Simulation summary

compound & symmetry & system & method & remark & result & expt. \\
\hline
Nb$_6$NiAu & Pm$\bar{3}$, No. 200 & - & SevenNet-l3i5 (machine-learned potential) & - & wavenumber of the lowest-lying optical phonon at the Brillouin zone centre (negative if imaginary) 78.30 cm^-1 & - \\
C5H8O3S2 & P21/c & at 1 GPa & LDA & - & calculated minimum vertical band gap 2.850 eV & - \\
Ca$_2$SrAl$_2$As$_4$ & C2/m, No. 12 & +2.25% [001]/[010] shear strain & PBEsol & - & strain energy 0.607 meV per atom; shear stress 0.393 GPa; electronic DOS in a window of about ±0.2 eV centered on the Fermi energy 0.027 states/eV per atom & - \\
Sr$_3$Al & P4/mmm, No. 123 & - & PET-OMat-S (machine-learned potential) & - & enthalpy of formation -0.05 eV atom⁻¹ & - \\
H$_2$Pb$_2$O$_3$ & P$\bar{3}$m1, No. 164 & - & LDA & - & average volume per atom 13.7 Å3/atom & - \\
Be$_2$Hf & P6/mmm, No. 191 & +2.25% uniaxial deformation along [11$\bar{2}$0] & PBEsol & - & average volume per atom 13.0 Å3/atom & - \\
IrSn & P2$_1$/c, No. 14 & - & PBEsol & - & average volume per atom 17.4 Å3/atom & IrSn (P63/mmc): volume 19.05 Å³/atom (diffraction) \\
ordered FeTe$_{0.5}$Se$_{0.5}$S & Pm, No. 6 & pressure: 12 GPa & WC & doubtful: the gap is so narrow that the bands may be crossed or inverted & calculated minimum vertical band gap 0.480 eV & - \\
Nb$_4$W$_2$CoCu & R$\bar{3}$m, No. 166 & - & SevenNet-0 (machine-learned potential) & - & average volume per atom 15.9 Å3/atom & - \\
Pt$_2$TaS$_6$ & C2/m, No. 12 & - & HSE06 & - & calculated VBM–CBM gap 0.00 eV & - \\
ScSbTe3 & Cmc21 & - & GW (G0W0 from HSE06) & - & calculated minimum vertical band gap 1.676 eV & - \\
LiMnAsO & Pmma, No. 51 & - & BEEF-vdW & - & magnetic moment 0.00 μ_B/atom & - \\
Mg2SnO4 & C2/m & -0.75% uniaxial strain along [100] & rigid-ion Morse (force field) & - & strain energy 0.312 meV per atom; uniaxial stress σ (positive in tension) -1.169 GPa & - \\
cubic Pb2ScNbO6 & Fm-3m & - & PBEsol & - & directionally averaged hole effective mass (harmonic mean) 0.450 m0 & - \\
thiourea (CH4N2S) phase VI & Pnma & at 3 GPa & HLE17 & - & calculated minimum vertical band gap 3.564 eV & - \\
tetragonal La3AgN3 & P4/mmm, No. 123 & - & LDA & - & electronic DOS in a window of about ±0.2 eV centered on the Fermi energy 0.327 states/eV per atom & - \\
CaLa$_2$TiP$_4$ & P2/m, No. 10 & - & vdW-DF-cx & - & electronic DOS in a window of about ±0.2 eV centered on the Fermi energy 0.222 states/eV per atom & - \\
ScPt5Pb2 & I4/mmm & - & r2SCAN & - & ρ 14.38 g/cm³; average nearest-neighbor distance 2.796 angstrom; cell parameter a 3.939 angstrom; lattice constant c 21.36 angstrom; mean distance d$_{avg}$ of the 12 nearest atoms from the Pb site 3.522 angstrom & - \\
RuCu$_3$Al$_5$ & I$\bar{4}$m2, No. 119 & under uniaxial strain of +2.4% in the [100] direction, other dimensions fixed & PET-OMat-S (machine-learned potential) & - & strain energy 3.842 meV per atom; uniaxial stress σ (positive in tension) 3.208 GPa & - \\
ordered Ga$_{0.5}$Al$_{0.5}$Sb & P$\bar{4}$m2, No. 115 & P$\bar{4}$m2 ordering, 22% unlike pairs & r2SCAN & - & enthalpy of formation -0.24 eV atom⁻¹ & - \\
cubic Rb3MnH6 & Fm-3m, No. 225 & - & PBEsol+DMFT & - & highest long-lived on-site d-electron moment in the paramagnetic (PM) phase 2.247 Bohr magnetons; largest instantaneous d-shell magnetic moment 2.527 Bohr magnetons & - \\
CePtPO & P4/nmm, No. 129 & - & PBEsol & - & electronic DOS in a window of about ±0.2 eV centered on the Fermi energy 1.231 states/eV per atom & - \\
CdHgV2O6 & P1 & P1 order with 50% unlike pairs & PBEsol & - & configurational energy relative to the ordered P1 structure containing 100% unlike pairs 18.38 meV per atom & - \\
AuGe4BiSb4 & P2 & at 3 GPa & PBEsol & - & average volume per atom 23.1 Å3/atom & - \\
V$_6$SnPb & Pm$\bar{3}$, No. 200 & in the V$_6$AlSn lattice & MS-PBEl & - & calculated VBM–CBM gap 0.00 eV & - \\
Rh2PbAs & Pmc21 & on the lattice of Rh2GeAs & WC & - & electronic DOS in a window of about ±0.2 eV centered on the Fermi energy 0.241 states/eV per atom & - \\
MnFePb2 & P4/mmm & - & PBEsol & - & average volume per atom 19.4 Å3/atom & - \\
Mn$_3$GeSn$_2$ & P6/mmm, No. 191 & AFM, alternating (0001) planes & PBEsol & - & electronic DOS in a window of about ±0.4 eV centered on the Fermi energy 0.934 states/eV per atom; highest spin magnetic moment among all atomic sites 2.124 Bohr magnetons; energy difference ΔE with respect to the ferromagnetically initialised state 14.64 meV per Mn atom & - \\
Cd2SeTe & Pmmn & - & r2SCAN+rVV10 & - & electronic DOS in a window of about ±0.2 eV centered on the Fermi energy 0.218 states/eV per atom & - \\
ordered ZrS$_{0.8}$Se$_{1.2}$ & P3m1, No. 156 & - & vdW-DF-cx & - & calculated minimum vertical band gap 0.939 eV & - \\
Ti$_2$Cu$_3$ & I4/mmm, No. 139 & ε$_{biax}$ = +0.5% in the (001) plane & HISS & doubtful: the k-mesh, or the interpolation on it, may be too coarse & magnetic moment 0.39 μ_B/atom & - \\
Mg3Pt3Cu2 & Immm & - & LDA & - & electronic DOS in a window of about ±0.2 eV centered on the Fermi energy 0.357 states/eV per atom & - \\